orthorhombic Ag2SO4 (Fddd): theory against experiment

Band gap: calculated: revPBE 1.61 eV; evGW@r2SCAN 3.88 eV; G0W0 with spin-orbit coupling 3.63 eV; mBJ 3.37 eV; TASK 2.83 eV; GGA-PBEsol 1.07 eV; optB86b-vdW 1.14 eV; SCAN 1.54 eV; HSE 3.01 eV; PBE+D3 1.18 eV; MS2 1.31 eV; r2SCAN+rVV10 1.64 eV; revPBE+D3 1.33 eV; DFT-LDA 1.05 eV | experiment: 3.86 eV (orthorhombic, powder, 300 K, UV-vis-NIR diffuse reflectance)
Volume: calculated: GGA-PBE 14.74 Å³/atom; r2SCANh 13.65 Å³/atom; r2SCAN0 13.58 Å³/atom; MS2 13.68 Å³/atom; PBE0 14.13 Å³/atom; HSE 14.21 Å³/atom; DFT-LDA 12.81 Å³/atom; r2SCAN+D3 13.44 Å³/atom; RPBE 18.47 Å³/atom; BLYP 16.47 Å³/atom; vdW-DF3-opt2 13.74 Å³/atom; r²SCAN 13.68 Å³/atom; optB88-vdW 13.96 Å³/atom; GGA-PBEsol 13.48 Å³/atom | experiment: 13.40 Å³/atom (diffraction)
Formation energy: calculated: rev-vdW-DF2 -0.893 eV/atom; DFT-LDA -1.057 eV/atom; GGA-PBE -0.835 eV/atom; RPA, on the r2SCAN structure -0.96 eV/atom; GGA-PBEsol -0.881 eV/atom; r²SCAN -0.986 eV/atom; SevenNet-l3i5 (machine-learned potential) -0.862 eV/atom; HSE06+D3 -0.934 eV/atom; HSE -0.947 eV/atom; SCAN -0.993 eV/atom; r2SCANh -1.018 eV/atom; RPBE -0.751 eV/atom; PBE0 -0.955 eV/atom; r2SCAN+D3 -0.994 eV/atom | experiment: -170.5 kcal/mol, or -1.0562 eV/atom (formation enthalpy, II, 298 K); -715 kJ/mol, or -1.06 eV/atom (formation enthalpy, orthorhombic, 298 K); -717.1 kJ/mol, or -1.062 eV/atom (formation enthalpy, orthorhombic, 298 K)
Density: calculated: HSE 5.21 g/cm³; r2SCANh 5.42 g/cm³; PBE+D3(BJ) 5.354 g/cm³; r²SCAN 5.41 g/cm³; r2SCAN+D4 5.49 g/cm³; GGA-PBE 5.02 g/cm³; GGA-PBEsol 5.456 g/cm³; r2SCAN+rVV10 5.53 g/cm³ | experiment: 5.45 g/cm³ (orthorhombic)